{"compound": "In2Na2S3Se", "space_group": "#5", "method": "HSE06 hybrid DFT", "remark": "without LO-TO splitting", "highest phonon wavenumber at q = 0 (without LO–TO splitting) [cm⁻¹]": 333}
{"compound": "PtBaGe3", "space_group": "#107", "method": "MACE-MPA-0 (machine-learned potential)", "average volume per atom [A^3/atom]": 22, "experiment": "volume 21.31 Å³/atom (293 K, diffraction)"}
{"compound": "Pb2GeSi7", "space_group": "#160", "method": "SCAN+rVV10", "DOS near EF (about ±0.2 eV) [states/eV per atom]": 0.090}
{"compound": "TiCaLa2O6", "space_group": "#148", "method": "rSCAN", "remark": "doubtful: it includes the strain energy of another functional's geometry", "E_f [eV/atom]": -3.6}